Simulation summary

Task: estimate the DFT (r2SCAN) result for La2AgAl7 (P-4m2, no. 115).
Answer: volume 21.1 Å³/atom

Q: What does DFT (PBEsol) give for calcite calcium carbonate (R-3c, no. 167)?
A: The calculated smallest direct gap is 5.136 eV.

Q: What does SevenNet-0 (machine-learned potential) give for GeHfO4 (Cmmm)?
A: The shear modulus (Hill average) is 106.2 GPa, the Young's modulus (Hill average) is 271.9 GPa, the Poisson's ratio (Hill average) is 0.281, the longitudinal speed of sound in a polycrystal is 6.686 km/s, the transverse speed of sound in a polycrystal is 3.693 km/s and the elastic Debye temperature is 547.5 K.

Q: What does r2SCAN-L give for BaZnAl3 (I-4m2, no. 119)?
A: The formation energy is -0.29 eV/atom.

Q: What does r2SCAN+D3(BJ)-ATM give for YZrZn6 (P-6m2, no. 187)?
A: The volume is 16.8 Å³/atom.

Q: What does DFT (r2SCAN) give for cubic BaFeO3 (pressure: 1.5 GPa)?
A: The volume is 12.1 Å³/atom.
As measured, BaFeO3 (R3m) at ambient pressure has a volume of 13.08 Å³/atom (293 K, diffraction).

Task: estimate the DFT (LDA) result for Mn3Si (P4/mmm).
Answer: formation energy -0.28 eV/atom
Experiment gives Mn3Si (Fm-3m) a formation enthalpy of -136.8 kJ/mol.

Task: estimate the DFT (r2SCAN) result for Ir2In2B (Immm) (at 3 GPa) (remark: without LO-TO splitting).
Answer: highest zone-center phonon frequency 627 cm-1

Task: estimate the r2SCAN+rVV10 result for Sn3GeS4 (Pm, no. 6).
Answer: lowest optical phonon at the zone centre (negative if imaginary) 42.71 cm⁻¹

Task: estimate the EAM (force field) result for Ag (Fm-3m) (+1.5% biaxial strain in the (111) plane).
Answer: volume 17.4 Å³/atom
Measurements on unstrained Ag (Fm-3m) find a volume of 17.05 Å³/atom (293 K, diffraction).

Q: What does DFT (r2SCAN) give for BaC2N2Se2 (C2/c, no. 15)?
A: The calculated band gap is 3.88 eV.

Q: What does MACE-MPA-0 (machine-learned potential) give for Ge3Si7 (R3m, no. 160) (+1.5% (0001) biaxial strain, out-of-plane dimension fixed)?
A: The lowest optical phonon at the zone centre (negative if imaginary) is 61.75 cm⁻¹.

Q: What does SCAN give for PbSn4SeTe4 (I4/mmm, no. 139) (remark: doubtful: it includes the strain energy of another functional's geometry)?
A: The formation energy is -0.28 eV/atom.

Task: estimate the PET-OMAD-S (machine-learned potential) result for Ti2TaAl5 (I4/mmm, no. 139).
Answer: bulk modulus 118 GPa

Task: estimate the PET-OMat-S (machine-learned potential) result for MnRhPtGa (F-43m, no. 216) (remark: doubtful: the cell is unstable against strain in DFT).
Answer: elastic constant C11 150.2 GPa, elastic constant C12 186.7 GPa and elastic constant C44 94.60 GPa

Task: estimate the PET-OMAD-S (machine-learned potential) result for WAlO4 (Cmmm, no. 65).
Answer: lowest optical phonon at the zone centre (negative if imaginary) 193.7 cm⁻¹

Task: estimate the DFT (r2SCAN) result for Sr2SSe (R3m, no. 160).
Answer: formation energy -2.32 eV/atom

Task: estimate the DFT (PBEsol) result for Y3Zn2Ga (P4/mmm, no. 123).
Answer: lowest optical phonon at the zone centre (negative if imaginary) 83.50 cm⁻¹, resistivity from phonons at 300 K (in the basal plane) 53.41 μΩ cm, resistivity from phonons at 300 K (along c) 61.41 μΩ cm, electron-phonon coupling constant λ 0.533 and electrons' mean free path at 300 K 3.672 nm

Task: estimate the r2SCAN+rVV10 result for PtPd2Au (P4/mmm, no. 123).
Answer: density of states within about 0.2 eV of the Fermi level 1.119 states/eV per atom and mean Fermi velocity 3.509 10⁵ m/s

Task: estimate the DFT (r2SCAN) result for Pb2GeSeTe2 (Imm2, no. 44).
Answer: calculated band gap 0.84 eV

Task: estimate the DFT (PBEsol) result for Li2GaVO4 (I-4, no. 82).
Answer: formation energy -2.02 eV/atom

Q: What does DFT (LDA) give for B12SiC (R3m, no. 160)?
A: The density of states within about 0.4 eV of the Fermi level is 0.214 states/eV per atom.

Task: estimate the DFT (PBEsol) result for MgBe3S2Te2 (R3m, no. 160).
Answer: elastic constant C13 30.91 GPa, elastic constant C33 150.9 GPa, elastic constant C44 14.79 GPa, Poisson's ratio (Hill average) 0.309, longitudinal speed of sound in a polycrystal 5.043 km/s and transverse speed of sound in a polycrystal 2.651 km/s

Task: estimate the MS-B86bl result for GaAl3P2Sb2 (P-4m2, no. 115).
Answer: volume 24.9 Å³/atom

Task: estimate the SevenNet-l3i5 (machine-learned potential) result for Ti2Ag4Ni2B (I4/mmm, no. 139).
Answer: formation energy 0.19 eV/atom

Task: estimate the DFT (PBEsol) result for BaCaAg4Sn4 (Cmmm, no. 65).
Answer: calculated band gap 0.00 eV

Task: estimate the MACE-MPA-0 (machine-learned potential) result for CdZn2STe2 (I-4m2) (-1.5% uniaxial strain along [001]).
Answer: energy relative to the unstrained cell 0.614 meV/atom and uniaxial stress, positive in tension -0.448 GPa

Task: estimate the hybrid DFT (HSE06) result for MgCeSn (I4/mmm, no. 139).
Answer: net magnetic moment 0.39 μB/atom

Q: What does hybrid DFT (HSE06) give for Pb3ZnS3Te (Pm, no. 6)?
A: The calculated smallest direct gap is 1.900 eV and the hole mass (harmonic mean over directions) is 0.928 m_e.

Task: estimate the PET-OMat-S (machine-learned potential) result for MgPb2SnSe4 (C2/m).
Answer: shear modulus (Hill average) 23.14 GPa, Young's modulus (Hill average) 59.93 GPa, Poisson's ratio (Hill average) 0.295, longitudinal speed of sound in a polycrystal 3.458 km/s, transverse speed of sound in a polycrystal 1.864 km/s and elastic Debye temperature 205.9 K

Q: What does DFT (r2SCAN) give for ZrCu4Sn (F-43m, no. 216)?
A: The density is 8.703 g/cm³, the mean distance to the nearest neighbour is 2.636 Å, the lattice constant a is 7.076 Å and the mean distance from the Cu site to its 6 nearest neighbours is 2.502 Å.

Q: What does HSE03 give for Ta2CO (P3m1, no. 156)?
A: The volume is 13.5 Å³/atom.